formula & space group & case & functional & remark & work function Φ [eV] & measured \\
\hline
YSc & P-6m2 & (11-20) surface, 10.3 Å film & LDA & - & 3.16 & - \\
W2MoReSe8 & - & sheet & r2SCAN & - & 3.80 & - \\
VNiSi & #216 & (1 1 0) facet, film thickness 5.7 Å & PBEsol & - & 4.72 & - \\
BiSb$_{3}$Te$_{6}$ & - & iodine at the tellurium position (site 5 of 6) in a sheet, on 1 of 12 sublattice sites & PBE+D3 & doubtful & 3.99 & - \\
Th2S3-type titanium sesquioxide & #62 & (1 0 0) facet, film thickness 7.9 Å & PBE & - & 4.41 & Ti2O3 (R-3c): work function 3.9 eV (single crystal, (10-12) face, UHV cleaved) \\
C49 TiSi2 & Cmcm & (001) surface, 9.0 Å film & LDA & - & 4.69 & TiSi2 (Fddd): work function 3.95 eV \\
NiFe & - & film, in (110) orientation,, ~10 Å thick, outermost Fe replaced by Al & WC & - & 4.47 & - \\
Mg2SnSiN4 & I-4 & (100) surface, 11.8 Å film & PBEsol & - & 5.38 & - \\
hexagonal niobium disilicide & - & (0001) facet, film thickness 4.4 Å & PBE & - & 4.34 & NbSi2 (P6222): work function 4.19 eV (298 K) \\
MnP-type tungsten phosphide & - & (1 0 0) facet, film thickness 8.5 Å & vdW-DF-C09 & - & 4.97 & - \\
TaZrS4 & P2/m & sheet, 1 layer & PBEsol & - & 5.32 & - \\
Cs2AgF4 & I4/mmm & (001) surface, 22.2 Å film & r2SCAN & - & 4.42 & - \\
TaWMo & Fmm2 & (010) surface, 11.3 Å film & PBEsol & - & 4.76 & - \\
Hf$_{2}$Pd & #139 & (1 1 0) facet, film thickness 4.6 Å & PBEsol & - & 4.04 & - \\
ordered Ta$_{0.5}$Nb$_{0.5}$Bi & #44 & (0 1 0) facet, film thickness 5.8 Å & PBE & - & 4.02 & - \\
niobium diselenide & #194 & 2D slab, 2-layer-thick film & PBE+D3(BJ) & - & 5.56 & NbSe2 (P63/mmc): work function 5.9 eV \\